Simulation summary

Crystal	Space group	Case	Functional	Remark	Result	measured
Rh3Sn4	C2/m, no. 12	-	the Boltzmann equation for a metal (on r²SCAN's electron-phonon coupling, with PBEsol's spin-orbit correction)	-	electron mean free path at 300 K 5.8 nm; phonon-limited electrical resistivity at 300 K 26.34 μΩ cm; ρ(300 K) for 8 nm × 8 nm wire (r2SCAN, SOC-corrected where applicable) 27.5 μΩ cm; Drude momentum relaxation time of electrons at 300 K in r2SCAN, with any spin-orbit coupling correction included 8.6 fs; ρ_max/ρ_min over directions (r2SCAN, SOC-corrected where applicable) 3.36; ρph(300 K) along the best-conducting direction (r2SCAN, SOC-corrected where applicable) 18.16 μΩ cm	-
lithium aluminum selenide	Pna21, no. 33	-	DD-r²SCANH with spin-orbit coupling	-	calculated band gap 4.92 eV	band gap 3.6 eV (powder, optical band gap)
AgCd2GaTe4	I-42m	-	r²SCAN's bands fitted to HSE06's (with spin-orbit coupling)	-	HSE06+SOC band gap of the bands used 1.31 eV	-
CaGe3Se4	R3m	(21-31) surface	DFT (r2SCAN)	-	surface energy 0.29 J m⁻²	-
CrB-type vanadium monoboride	-	-	DFT-PBEsol	-	modulus of rigidity 247 GPa; Young's modulus 577 GPa	-
Rb3NaTe2	Ibam, no. 72	-	G₀W₀@r²SCAN (with r²SCAN's spin-orbit coupling added)	-	calculated minimum direct band gap (G0W0+SOC) 3.37 eV; calculated G0W0+SOC direct–fundamental gap difference 0.03 eV	-
Ca3Ni4B4N3	I4/mmm, no. 139	-	DFT (r2SCAN)	-	modulus of rigidity 84 GPa; Young's modulus 212 GPa	-
CuRuO4	Cmmm, no. 65	(201) slab	DFT (r2SCAN)	-	surface energy 0.84 J m⁻²	-
BaCd(CO3)2	R-3, no. 148	-	r²SCANh, of the electrons alone, at long wavelengths	-	birefringence Δn 0.171; refractive index 1.657	-
DySc2Bi	Cmcm, no. 63	-	DFT (r2SCAN)	4f moments left out	magnetic moment per atom 0.00 μ_B/atom	-
Lu3AlO6	R-3, no. 148	(10-11) slab	DFT (r2SCAN)	-	surface energy 1.58 J m⁻²	-
MgV4O10	Amm2, no. 38	-	hybrid DFT (HSE06)	-	magnetic moment per atom 0.00 μ_B/atom	-
Sc8CoCu2	C2/m	(010) surface	DFT (r2SCAN)	-	work function 3.48 eV	-
Cd2SiS4	I-42m	-	a thermal average over PBEsol's bands (fitted to HSE06's, with spin-orbit coupling)	-	hole transport effective mass m*σ from HSE06 bands 0.894 m_e	-
Sc3SbS2	C2/c, no. 15	-	DFT (r2SCAN)	-	calculated band gap 0.00 eV	-
SrRh2B2	Fddd	(110) surface	DFT (r2SCAN)	-	work function 3.96 eV	-